Calculations on a sheet of Hf2SSe3 [Pm] (1 layer) with r2SCAN+rVV10 yield an average electron effective mass of 0.37 mₑ. With HSE03, we obtain for β-HgS(110) surface (12.5 Å film) a calculated smallest direct gap of 1.058 eV. Experimentally, HgS (F-43m) has an optical gap of 0.54 eV (film, absorption edge from transmission and reflection).